Calculated properties

Compound	Symmetry	experimental value	Method	Bulk modulus B0 [GPa]
Bi1 O4 Sc1	I41md, no. 109	-	r2SCAN	162
Mg1 N8 Zr6	Fm-3m, no. 225	-	PBEsol	243
K2 O3 Zn2	P21/c, no. 14	-	r2SCAN	82
Al4 Ba1 Ca1 O16 Si4	P-1, no. 2	-	r2SCAN	70
Ge1 Li2 Pb1 S4	I-42m, no. 121	-	r2SCAN	41
Nd3Ge2Si4N11	P4bm	-	r2SCAN	144
Al2Si2O7	C2/c	-	r2SCAN	146
Hf1 N4 Ti5	C2/m, no. 12	-	r2SCAN	216
C15 ZrFe2	-	bulk modulus 148.2 GPa (longitudinal and transverse sound velocities)	r2SCAN	134
Ge1 La1 Ru1	P21/c, no. 14	-	r2SCAN	82
MgScZr3CN4	Imm2	-	r2SCAN	219
Hf2 Ni3 Si5	Ibam, no. 72	-	r2SCAN	183
Ag2BeSiS4	I-4	-	r2SCAN	74
Ba2 Bi1	I4/mmm, no. 139	-	r²SCAN+rVV10	25
Ag3 Au1 Bi3 Cr16 Na1 O56	I4, no. 79	-	r2SCAN	34
O6 Ti1 V2	Cm, no. 8	-	r²SCAN+U	151
CdAl2SiP4	Pc	-	r2SCAN	86
calcite-type ZnCO3	-	bulk modulus 124 GPa (compression equation of state)	r2SCAN	136
Ga1 N4 Sb1 Zn2	Pna21, no. 33	-	r²SCAN+rVV10	168
Hf3 O15 Zr5	P1, no. 1	-	r2SCAN	169
Ge7 O16 Pb1	P1, no. 1	-	r2SCAN	17
As7 Hg7 Mo1 P6	R3, no. 146	-	r²SCAN+rVV10	29
CsCa2Cu9As5	P-6m2	-	PBEsol	72
UV30C30H	R-3, no. 148	-	r2SCAN	292